crystal, space group, system, lab value, theory, volume [Å³/atom]
chalcopyrite AgAlSe₂, -, +2% uniaxial strain along [001], unstrained AgAlSe2 (I-42d): volume 23.83 Å³/atom (diffraction), B1WC, 24.0
BaCa₂LaAu, No. 123, -, -, r²SCAN+rVV10, 40.9